First-principles data

crystal & space group & system & functional & remark & result & observed \\
\hline
molybdenum boride (MoB2) & P63/mmc & +1.5% equibiaxial strain in (11-20) & PBEsol & - & strain normal to the (11-20) plane -0.803 % & - \\
L10 ZnNi & P4/mmm & +2% equibiaxial strain in (001) & WC & - & density of states within about 0.2 eV of the Fermi level 0.348 states/eV per atom; mean Fermi velocity 6.560 10⁵ m/s & - \\
Ge2BiSbTe5 & Cm & +1% equibiaxial strain in (010) & PBE & doubtful: the gap is so narrow that the bands may be crossed or inverted & computed band gap 0.09 eV & - \\
bismuth scandium oxide (BiScO3) & R-3c & - & PET-OMat-S (machine-learned potential) & - & volume 13.4 Å³/atom & BiScO3 (C2): volume 13.73 Å³/atom (diffraction) \\
ordered AlAs0.5Sb0.5 & R3m & ε = -4.5% along [0001], all other strain components zero & PBEsol & - & computed band gap 0.51 eV & - \\
ordered AlSb0.25As0.75 & P-43m & under uniaxial strain of -3% in the [001] direction & SCAN & - & computed smallest direct gap 0.902 eV & - \\
Cs2MoTlF6 & Fm-3m & - & PBE & - & Poisson's ratio (Hill average) 0.353; longitudinal speed of sound in a polycrystal 2.941 km/s; transverse speed of sound in a polycrystal 1.401 km/s; elastic Debye temperature 167.8 K & - \\
ZrSi5N8 & Pm & - & PBEsol & - & mean electron effective mass 1.08 m_e & - \\
ordered CdS0.5Se0.5 & R3m & R3m-ordered, unlike-pair fraction 25% & PBE & - & lattice constant a 4.288 Å; lattice constant c 84.14 Å; density 4.995 g/cm³; mean distance to the nearest neighbour 2.607 Å & - \\
gallium aluminum nitride (Ga5AlN6) & P3m1 & +1.2% equibiaxial strain in (0001) & PBEsol & - & strain normal to the (0001) plane -0.584 % & - \\
fluorite ZrO2 & - & - & PBEsol & - & hole mass (harmonic mean over directions) 0.704 m_e & - \\
AuBNBr & P3m1 & - & AM05 & - & computed band gap 0.00 eV & - \\
indium gallium aluminum antimonide (InGaAl4Sb6) & P3m1 & +0.8% equibiaxial strain in (0001) & PBE & - & strain normal to the (0001) plane -0.392 % & - \\
TiGe & P63/mmc & - & PET-MAD-S 1.6 (machine-learned potential) & - & shear modulus (Hill average) 31.38 GPa; Young's modulus (Hill average) 82.92 GPa; Poisson's ratio (Hill average) 0.321 & - \\
TaNb2P3 & Fdd2 & +1.5% biaxial strain in the (001) plane, other dimensions held & PBEsol & - & computed band gap 0.00 eV & - \\
AlTaO4 & I-4m2 & - & LDA & - & computed smallest direct gap 2.499 eV & - \\